{"compound": "monoclinic Al5CoNiTi4", "space_group": "Pm, #6", "system": "-2% (010) biaxial strain", "method": "CHGNet 0.3.0 (machine-learned potential)", "V/N [Å³/atom]": 15.5}
{"compound": "orthorhombic CdNi5", "space_group": "Cmmm, #65", "method": "SevenNet-0 (machine-learned potential)", "V/N [Å³/atom]": 12.3}
{"compound": "rhombohedral AlIn2O6Ti", "space_group": "R3, #146", "method": "r2SCAN", "V/N [Å³/atom]": 11.0}
{"compound": "hcp Rh", "observed": "Rh (Fm-3m): volume 13.75 Å³/atom (diffraction)", "method": "MEAM (force field)", "V/N [Å³/atom]": 13.7}
{"compound": "orthorhombic BrH3Pb", "space_group": "Cmc21, #36", "system": "under 5 GPa", "method": "rVV10", "V/N [Å³/atom]": 15.6}
{"compound": "trigonal ordered Cs0.5K0.5Te0.5Se0.5", "space_group": "P3m1, #156", "system": "ε_[11-20] = -1.2%, uniaxial", "method": "r2SCAN", "V/N [Å³/atom]": 44.7}
{"compound": "orthorhombic CrPRu", "space_group": "Pnma, #62", "system": "+0.8% (001) biaxial strain", "method": "PBEsol", "V/N [Å³/atom]": 12.9}
{"compound": "C7H5Br2NO2", "space_group": "P-1", "system": "at 3 GPa", "observed": "C7H5Br2NO2 (P-1) at ambient pressure: volume 12.35 Å³/atom (293 K, diffraction)", "method": "HSE06+D3(BJ)", "V/N [Å³/atom]": 10.4}